tetragonal La2Cu2Mg (space group #127) was studied in PBE, where its calculated density equals 5.731 g/cc, its mean distance to the closest neighbouring atom equals 2.940 angstrom, its length of lattice vector a equals 7.930 angstrom, its unit cell dimension c equals 3.955 angstrom and its Mg-site bond length averaged over the 12 nearest neighbours equals 3.413 angstrom. Experiment gives La2Cu2Mg (P4/mbm) a = 7.921 Å (Mo2FeB2 type).
Within PBE, zinc-blende CuCl (space group F-43m) (-1.5% biaxial strain in the (110) plane) is found to have a calculated density of 4.169 g/cc, a mean distance to the closest neighbouring atom of 2.332 angstrom, a shortest center-to-vertex distance in the Cu coordination polyhedron of 2.332 angstrom, a longest Cu bond length in the first coordination shell of 2.350 angstrom and a (110) out-of-plane strain of 1.763 %. Experiment gives unstrained CuCl (γ, zincblende, F-43m) a density of 4.14 g/cm³.
Within PBEsol, orthorhombic CuGaS2 (space group #31) is found to have a calculated density of 5.256 g/cc, a mean distance to the closest neighbouring atom of 2.376 angstrom, a length of lattice vector a of 3.457 angstrom, a b of 3.456 angstrom, a unit cell dimension c of 10.44 angstrom and a Cu-site bond length averaged over the 4 nearest neighbours of 2.409 angstrom. Experimentally, CuGaS2 (gallite, I-42d) has a density of 4.2 g/cm³.
rhombohedral Y (space group #166) (at 6 GPa) was studied in PBEsol, where its calculated density equals 5.396 g/cc, its mean distance to the closest neighbouring atom equals 3.357 angstrom and its shortest interatomic distance involving Y equals 3.357 angstrom. In experiments on Y (P63/mmc) at ambient pressure, the density is 4.457 g/cm³.
double perovskite Ba2FeMoO6 (space group #225) was studied in PBE, where its calculated density equals 6.464 g/cc, its mean distance to the closest neighbouring atom equals 2.157 angstrom, its length of lattice vector a equals 8.127 angstrom and its Fe-site bond length averaged over the 6 nearest neighbours equals 2.104 angstrom. Experimentally, it has a = 8.06 Å (double perovskite).
orthorhombic K2PbSnICl5 (space group #47) was studied in PBE, where its calculated density equals 3.037 g/cc, its mean distance to the closest neighbouring atom equals 3.034 angstrom, its length of lattice vector a equals 5.614 angstrom, its b equals 6.142 angstrom, its unit cell dimension c equals 11.23 angstrom and its K-site bond length averaged over the 12 nearest neighbours equals 4.102 angstrom.
trigonal YAl4GaN6 (space group #156) was studied in LDA, where its calculated density equals 4.236 g/cc, its mean distance to the closest neighbouring atom equals 1.914 angstrom, its length of lattice vector a equals 3.187 angstrom, its unit cell dimension c equals 15.63 angstrom and its Y-site bond length averaged over the 4 nearest neighbours equals 2.150 angstrom.
Within PBE, monoclinic TiC3O8 (space group #12) is found to have a calculated density of 3.002 g/cc, a mean distance to the closest neighbouring atom of 1.552 angstrom, a b of 4.725 angstrom and a C-site bond length averaged over the 6 nearest neighbours of 1.818 angstrom.
Within PBEsol, triclinic Mg4Hf2SiGeN8 (space group #1) is found to have a calculated density of 5.507 g/cc, a mean distance to the closest neighbouring atom of 1.924 angstrom, a length of lattice vector a of 5.546 angstrom, a b of 5.619 angstrom, a unit cell dimension c of 6.730 angstrom and a Hf-site bond length averaged over the 4 nearest neighbours of 2.025 angstrom.
Within PBEsol, Fe15Co (space group Pm-3m) (-1% uniaxial strain along [001]) is found to have a calculated density of 8.534 g/cc, a mean distance to the closest neighbouring atom of 2.418 angstrom, a shortest center-to-vertex distance in the Fe coordination polyhedron of 2.417 angstrom, a longest Fe bond length in the first coordination shell of 2.422 angstrom and a mean ε_trans of 0.326 %.
monoclinic Nb2MoGe2Si4 (space group #8) was studied in PBE, where its calculated density equals 6.640 g/cc, its mean distance to the closest neighbouring atom equals 2.674 angstrom, its length of lattice vector a equals 12.90 angstrom, its b equals 3.298 angstrom, its unit cell dimension c equals 8.233 angstrom and its β angle of the conventional unit cell equals 129.6 degrees.
Within PBEsol, tetragonal TeMoO6 (space group #99) is found to have a calculated density of 4.855 g/cc, a mean distance to the closest neighbouring atom of 1.850 angstrom, a length of lattice vector a of 5.330 angstrom and a unit cell dimension c of 3.846 angstrom.
cubic K3Bi (space group Fm-3m) (-1% uniaxial strain along [110]) was studied in r2SCAN, where its calculated density equals 3.412 g/cc, its mean distance to the closest neighbouring atom equals 3.714 angstrom, its shortest center-to-vertex distance in the Bi coordination polyhedron equals 3.714 angstrom, its longest Bi bond length in the first coordination shell equals 3.731 angstrom and its mean ε_trans equals 0.299 %. Experiment gives unstrained K3Bi (hexagonal, P63/mmc) a density of 2.98 g/cm³ (calculated density).
Within PBEsol, trigonal Mg6S5Te (space group #156) is found to have a calculated density of 2.494 g/cc, a mean distance to the closest neighbouring atom of 2.471 angstrom, a length of lattice vector a of 4.112 angstrom, a unit cell dimension c of 19.72 angstrom and a Mg-site bond length averaged over the 4 nearest neighbours of 2.506 angstrom.
Within PBEsol, orthorhombic In3GaAs3Sb (space group #25) is found to have a calculated density of 5.606 g/cc, a mean distance to the closest neighbouring atom of 2.582 angstrom, a length of lattice vector a of 4.299 angstrom, a b of 8.644 angstrom, a unit cell dimension c of 6.063 angstrom and an As-site bond length averaged over the 4 nearest neighbours of 2.596 angstrom.
CaGaSnH (space group P3m1) was studied in PBE, where its calculated density equals 4.598 g/cc, its mean distance to the closest neighbouring atom equals 2.168 angstrom, its length of lattice vector a equals 4.390 angstrom, its unit cell dimension c equals 4.965 angstrom and its Ca-site bond length averaged over the 3 nearest neighbours equals 2.541 angstrom. Experimentally, it has a = 4.385, c = 4.968 Å (diffraction).
Within PBE, trigonal PtCoAl (space group #156) is found to have a calculated density of 11.44 g/cc, a mean distance to the closest neighbouring atom of 2.507 angstrom, a length of lattice vector a of 2.775 angstrom, a unit cell dimension c of 6.114 angstrom and a Co-site bond length averaged over the 12 nearest neighbours of 2.676 angstrom.
Within r2SCAN, CuRh2Se4 (space group Fd-3m) (+0.8% biaxial strain in the (001) plane) is found to have a calculated density of 7.046 g/cc, a mean distance to the closest neighbouring atom of 2.427 angstrom, a shortest center-to-vertex distance in the Rh coordination polyhedron of 2.487 angstrom, a longest Rh bond length in the first coordination shell of 2.494 angstrom and a (001) out-of-plane strain of -0.838 %.
RuMo2 (space group P-3m1) was studied in PBEsol, where its calculated density equals 10.98 g/cc, its mean distance to the closest neighbouring atom equals 2.638 angstrom, its length of lattice vector a equals 4.344 angstrom, its unit cell dimension c equals 2.712 angstrom and its Ru-site bond length averaged over the 8 nearest neighbours equals 2.702 angstrom.
Within PBEsol, rhombohedral IrNiSi4 (space group #166) is found to have a calculated density of 7.098 g/cc, a mean distance to the closest neighbouring atom of 2.363 angstrom, a length of lattice vector a of 3.916 angstrom, a unit cell dimension c of 19.20 angstrom and an Ir-site bond length averaged over the 8 nearest neighbours of 2.430 angstrom.
trigonal MoSSe (space group #156) was studied in rVV10, where its calculated density equals 5.816 g/cc, its mean distance to the closest neighbouring atom equals 2.495 angstrom, its length of lattice vector a equals 3.295 angstrom, its unit cell dimension c equals 6.286 angstrom and its Mo-site bond length averaged over the 6 nearest neighbours equals 2.521 angstrom.
orthorhombic MgSn3Se4 (space group #47) (at 4.5 GPa) was studied in rev-vdW-DF2, where its calculated density equals 5.990 g/cc, its mean distance to the closest neighbouring atom equals 2.791 angstrom and its Se-site bond length averaged over the 4 nearest neighbours equals 2.862 angstrom.
orthorhombic CuNiO2 (space group #47) was studied in PBE, where its calculated density equals 6.824 g/cc, its mean distance to the closest neighbouring atom equals 2.108 angstrom, its length of lattice vector a equals 2.978 angstrom, its b equals 2.985 angstrom, its unit cell dimension c equals 4.223 angstrom and its Cu-site bond length averaged over the 6 nearest neighbours equals 2.109 angstrom.
Within PBEsol, orthorhombic IrNiGeSi (space group #26) is found to have a calculated density of 10.66 g/cc, a mean distance to the closest neighbouring atom of 2.354 angstrom, a length of lattice vector a of 3.414 angstrom, a b of 5.927 angstrom, a unit cell dimension c of 5.414 angstrom and an Ir-site bond length averaged over the 10 nearest neighbours of 2.626 angstrom.
Gd3AlC (space group Pm-3m) (-0.5% biaxial strain in the (001) plane) was studied in PBE, where its calculated density equals 7.098 g/cc, its mean distance to the closest neighbouring atom equals 2.664 angstrom, its shortest center-to-vertex distance in the C coordination polyhedron equals 2.457 angstrom, its longest C bond length in the first coordination shell equals 2.475 angstrom and its (001) out-of-plane strain equals 0.237 %.
cubic LiCrRu2 (space group #225) (-1% biaxial strain in the (001) plane) was studied in PBE, where its calculated density equals 8.850 g/cc, its mean distance to the closest neighbouring atom equals 2.515 angstrom, its shortest center-to-vertex distance in the Cr coordination polyhedron equals 2.515 angstrom, its longest Cr bond length in the first coordination shell equals 2.515 angstrom and its (001) out-of-plane strain equals 1.129 %.
Within PBE, orthorhombic InGaSb2 (space group #26) is found to have a calculated density of 5.358 g/cc, a mean distance to the closest neighbouring atom of 2.737 angstrom, a length of lattice vector a of 4.525 angstrom, a b of 7.855 angstrom, a unit cell dimension c of 7.464 angstrom and a Sb-site bond length averaged over the 4 nearest neighbours of 2.784 angstrom.
LiAg7O4 (space group R-3m) was studied in r2SCAN, where its calculated density equals 6.676 g/cc, its mean distance to the closest neighbouring atom equals 1.995 angstrom, its length of lattice vector a equals 6.768 angstrom, its unit cell dimension c equals 15.54 angstrom and its Li-site bond length averaged over the 2 nearest neighbours equals 1.814 angstrom.
Within PBE, cubic KTe2O6 (space group #227) is found to have a calculated density of 4.474 g/cc, a mean distance to the closest neighbouring atom of 2.133 angstrom, a length of lattice vector a of 10.50 angstrom and a K-site bond length averaged over the 6 nearest neighbours of 3.196 angstrom.
calcite-type MgCO3 was studied in PBE, where its calculated density equals 2.913 g/cc, its mean distance to the closest neighbouring atom equals 1.463 angstrom, its length of lattice vector a equals 4.685 angstrom, its unit cell dimension c equals 15.17 angstrom and its Mg-site bond length averaged over the 6 nearest neighbours equals 2.126 angstrom. In the lab, it shows a density of 3 g/cm³ (magnesite, specific gravity) and a = 4.633, c = 15.016 Å (magnesite).
monoclinic In3AlAs4 (space group #9) was studied in PBE, where its calculated density equals 4.982 g/cc, its mean distance to the closest neighbouring atom equals 2.577 angstrom, its length of lattice vector a equals 14.87 angstrom, its b equals 8.588 angstrom, its unit cell dimension c equals 7.427 angstrom and its β angle of the conventional unit cell equals 109.4 degrees.
orthorhombic Cu2ClI (space group #38) was studied in rev-vdW-DF2, where its calculated density equals 5.824 g/cc, its mean distance to the closest neighbouring atom equals 2.509 angstrom, its length of lattice vector a equals 3.873 angstrom, its b equals 3.927 angstrom, its unit cell dimension c equals 10.85 angstrom and its average distance from the Cu site to its first coordination shell equals 2.874 angstrom.